Simulation summary

## Sn2PbSe2Te (P21), bismuth at the tin position (Bi_{Sn}), substitution level 1/8
r2SCAN results
cell parameter a: 6.451 Å
b-axis lattice constant: 6.382 Å
c-axis lattice parameter: 9.662 Å
average distance from the impurity site to the 6 nearest atoms: 3.225 Å
lattice volume change on a per-atom basis: 1.185 %

## CuSrBaSb (F-43m)
r2SCAN results
cell parameter a: 8.058 Å
volumetric mass density: 5.208 g/cm^3
mean nearest-neighbour distance: 3.489 Å
avg. distance from Cu to its 8 NNs: 3.489 Å

## ZrSiO4 (I41/amd), Cd substituting for Zr, 1 in 6
r2SCAN results
cell parameter a: 6.651 Å
c-axis lattice parameter: 6.037 Å
average distance from the impurity site to the 8 nearest atoms: 2.322 Å
lattice volume change on a per-atom basis: 1.638 %

## Ga4Zn3PtSr2 (P-4m2)
r2SCAN results
cell parameter a: 4.342 Å
c-axis lattice parameter: 10.63 Å

## YAuAgIn (F-43m)
r2SCAN results
cell parameter a: 6.943 Å
volumetric mass density: 10.09 g/cm^3
mean nearest-neighbour distance: 3.006 Å
min. internuclear distance: 3.006 Å

## GaAu2Sr (P63/mmc)
r2SCAN results
cell parameter a: 4.506 Å
c-axis lattice parameter: 10.72 Å
volumetric mass density: 9.716 g/cm^3
mean nearest-neighbour distance: 2.836 Å
min. internuclear distance: 2.680 Å

## LiInSi2O6 (C2/c)
r2SCAN results
cell parameter a: 9.811 Å
b-axis lattice constant: 9.103 Å
c-axis lattice parameter: 5.393 Å
experiment: a = 9.807, b = 9.055, c = 5.383 Å (powder, 295 K, X-ray diffraction, on the paper's own axes)

## gadolinium molybdate (P-421m), vanadium at the molybdenum position (site 1 of 2), substitution level 1/6
PBEsol results
cell parameter a: 7.393 Å
c-axis lattice parameter: 10.62 Å
average distance from the impurity site to the 4 nearest atoms: 1.704 Å
lattice volume change on a per-atom basis: -0.638 %

## strontium disulfide (C2/c), chlorine at the sulfur position (Cl_{S}), substitution level 1/16
r2SCAN results
cell parameter a: 9.190 Å
b-axis lattice constant: 4.546 Å
c-axis lattice parameter: 8.516 Å
mean separation between the doped site and its nearest neighbour (NN): 2.887 Å
lattice volume change on a per-atom basis: 0.290 %

## ZnIr4Nb3 (P4/mmm), indium at the zinc position (In_{Zn}), substitution level 1/4
r2SCAN results
cell parameter a: 2.887 Å
c-axis lattice parameter: 14.90 Å
average distance from the impurity site to the 12 nearest atoms: 2.784 Å
lattice volume change on a per-atom basis: 1.455 %

## Ta4Al3 (P6/mmm), W substituting for Ta (8-fold site), 1 in 16
r2SCAN results
cell parameter a: 5.099 Å
c-axis lattice parameter: 5.109 Å
average distance from the impurity site to the 8 nearest atoms: 2.764 Å
lattice volume change on a per-atom basis: -0.684 %

## La2IrAu3Al4 (P-4m2)
r2SCAN results
cell parameter a: 4.384 Å
c-axis lattice parameter: 10.52 Å

## Au3Rb5O2 (Pbam)
HSE06 results
cell parameter a: 7.457 Å
b-axis lattice constant: 14.45 Å
c-axis lattice parameter: 5.748 Å
volumetric mass density: 5.630 g/cm^3
mean nearest-neighbour distance: 2.742 Å
min. internuclear distance: 2.012 Å
experiment: a = 7.364, b = 14.308, c = 5.679 Å (diffraction, on the paper's own axes)

## platinum(II) sulfide (P42/m), molybdenum at the platinum position (Mo_{Pt}) (site 3 of 3), substitution level 1/16
r2SCAN results
cell parameter a: 6.457 Å
c-axis lattice parameter: 6.681 Å
average distance from the impurity site to the 4 nearest atoms: 2.471 Å
lattice volume change on a per-atom basis: 1.205 %

## Ti6ZrSb6 (P6/mmm)
r2SCAN results
cell parameter a: 5.676 Å
c-axis lattice parameter: 9.308 Å

## Cd2OSe (I-42d), Ag substituting for Cd, 1 in 16
r2SCAN results
cell parameter a: 5.612 Å
c-axis lattice parameter: 10.92 Å
average distance from the impurity site to the 2 nearest atoms: 2.312 Å
lattice volume change on a per-atom basis: -0.269 %